{"formula": "TeMoO₆", "sg": "#123", "xc": "CHGNet 0.3.0 (machine-learned potential)", "elastic modulus C44 [GPa]": 49.31, "Hill-averaged Poisson ratio": 0.264, "longitudinal wave speed cL in a polycrystal [km s⁻¹]": 7.946, "S-wave velocity of the polycrystalline material [km s⁻¹]": 4.498, "θD from the mean sound velocity [K]": 614.9}
{"formula": "CoPdGeSi", "sg": "#4", "xc": "GGA-PBE", "ρ_calc [g/cc]": 7.960, "average nearest-neighbor distance [angstrom]": 2.370, "cell length a [angstrom]": 4.618, "lattice constant b [angstrom]": 4.582, "lattice parameter c [angstrom]": 5.253, "angle β between the conventional lattice vectors a and c [degrees]": 93.14}
{"formula": "Co", "sg": "Im-3m", "xc": "WC", "magnetic moment [Bohr magnetons per atom]": 1.7, "experiment": "saturation moment per atom 1.41 μB (bcc)"}
{"formula": "ordered Ge₀.₁Si₀.₉", "sg": "#82", "xc": "GFN1-xTB (tight binding)", "volume [Å³ per atom]": 22}
{"formula": "Ba2LaNbO6", "sg": "Fm-3m", "xc": "GW (G0W0 from PBE)", "calculated smallest valence-to-conduction band gap at the same k-point [eV]": 4.369}
{"formula": "ZrTi4V2N7", "sg": "R3m", "case": "+2% biaxial strain in the (0001) plane, other dimensions held", "xc": "PET-OMat-S (machine-learned potential)", "strain energy per atom [meV per atom]": 13.83, "direction-averaged in-plane stress σip (positive for tension) [GPa]": 10.65}
{"formula": "Ir₂GaPb", "sg": "#187", "xc": "r²SCAN", "mean Fermi velocity ⟨vF⟩ [10⁵ m/s]": 4.404}
{"formula": "Ni₃Cu₃Sn₂", "sg": "#25", "xc": "GGA-PBEsol", "cell length a [angstrom]": 4.271, "lattice constant b [angstrom]": 5.341, "lattice parameter c [angstrom]": 4.564, "ρ_calc [g/cc]": 9.636, "average nearest-neighbor distance [angstrom]": 2.562}
{"formula": "TaW", "sg": "I41/amd", "xc": "MACE-MPA-0 (machine-learned potential)", "configurational energy (Cmmm ordering taken as zero) [meV per atom]": -4.404}
{"formula": "MnAuNiGe", "sg": "#216", "xc": "GGA-PBEsol", "magnetic moment [Bohr magnetons per atom]": 1.0}
{"formula": "Rb₃NbTe₄", "sg": "#121", "xc": "revTPSS", "calculated band gap Eg [eV]": 1.6}
{"formula": "BaSrTi2O6", "sg": "P4/mmm", "xc": "revPBE", "calculated smallest valence-to-conduction band gap at the same k-point [eV]": 1.989, "experiment": "BaSrTi2O6 (alloy, Pm-3m): smallest direct gap 3.96 eV (film, optical transmittance)"}